Computed values

MoO3 (space group P6/mmm) by PBE => computed Eg 0.00 eV; vs lab value: MoO3 (Pnma): optical gap 3.1 eV (commercial sample, approximate, optical absorption edge)
MgGePAs (space group R3m), (11-20) surface, 8.0 Å film by PBEsol => computed Eg 0.35 eV
BiVO4 (space group P4/nbm), (100) surface, 11.2 Å film by PBE => computed Eg 1.66 eV
KZn2Ga2 intermetallic (space group P4/nmm) by PBE => computed Eg 0.00 eV
diamond cubic elemental silicon(1 1 1) surface, H-capped slab of thickness 9.4 Å by WC => computed Eg 1.05 eV; vs lab value: bulk Si (diamond cubic, Fd-3m): band gap 1.17 eV (0 K, literature experimental gap versus temperature)
AlBr2N2Nb (space group Pm) by rSCAN => computed Eg 1.34 eV
ordered Ba0.25Sr0.75ZrO3 (space group Pm) by PBEsol0 => computed Eg 5.77 eV
tin lead silicide (SnPbSi6) (space group R3m), (11-20) slab, 12.3 Å thin film by PBE => computed Eg 0.00 eV
titanium(IV) oxide (space group P3121) by HSE06 => computed Eg 4.91 eV; vs lab value: TiO2 (anatase, I41/amd): band gap 3.14 eV (powder, single-beam photoacoustic spectroscopy)
ordered Ga0.5Al0.5As0.5P0.5(0 1 0) surface (space group Cm), 17.7 Å thin film by r²SCAN+D4 => computed Eg 1.32 eV
calcium nickel germanide (CaNi2Ge2) (space group I4/mmm), (1 0 0) slab, 4.0 Å thin film by PBEsol => computed Eg 0.00 eV
LiO6SbSr3 (space group R-3c) by PBEsol+D3 => computed Eg 3.20 eV
argutite (germanium oxide), (0 0 1) slab, 7.2 Å thin film by PBE0@PBE => computed Eg 2.97 eV; vs lab value: bulk GeO2 (rutile, P42/mnm): band gap 4.68 eV (10 K, optical absorption)
ordered Cd0.5Zn0.5S(11-20) surface (space group R3m), 8.0 Å thin film by PBE => computed Eg 1.94 eV
In3PAs2 (space group P3m1), (11-20) surface, 4.3 Å film by LDA => computed Eg 1.65 eV; vs lab value: bulk In3PAs2 (alloy, F-43m): band gap 0.7 eV (0 K, transmission edge and photoluminescence)
ordered In0.5Ga0.5S (space group P-3m1) by HSE06@PBE => computed Eg 1.79 eV